LaMgAlS4 (Ama2), ion: Mn2+ by a hybrid's calculation of manganese's light (HSE06 ΔSCF on r²SCAN+U's structure, scaled to measurement) => emission energy Eem of Mn²⁺ 1.72 eV
Cs2NaSbCl6 double perovskite (Fm-3m) by r²SCAN+rVV10 => density ρ 3.40 g/cc, decomposition energy ΔEd (compound minus competing phases) -4 meV per atom, cohesive energy Ec 3.20 eV atom⁻¹
LaOsIrP₂ (P4/nmm, no. 129), (112) surface plane by PET-MAD, on structures that it relaxed and DFT didn't (remark: on (112), nearest to Os) => Ea(N₂(g) dissociative adsorption, MLIP//MLIP) 1.15 eV, activation energy for N₂* dissociation (ML potential energies and geometries) 1.80 eV, ETS for N₂ dissociation (relaxed and evaluated with an ML potential) 1.15 eV, N₂ dissociation final-state energy EFS (adjacent fragments, ML potential energies and geometries) 0.82 eV
PtBe (P4/mmm), (001) surface by PBE => surface energy per unit area 1.6 J/m^2
BP doped with beryllium (10^18 cm⁻³) and oxygen (10^16 cm⁻³) at a growth temperature of 1100 °C and an anion share of 1 by VASP (PBEsol) => decimal logarithm of the hole number density per cubic centimetre 17.83, log₁₀(compensating charge density/cm⁻³) 15.31
Ca₃H₂CO₄ (C2, no. 5) by r2SCAN => magnetic moment 0.0 μ_B/atom
Mg₂PoTe (I4̄2d, no. 122) by r²SCAN+rVV10 => magnetic moment 0.0 μ_B/atom
Na2Ti2As2H (I4/mmm) by r²SCAN+rVV10 => magnetic moment 0.0 μ_B/atom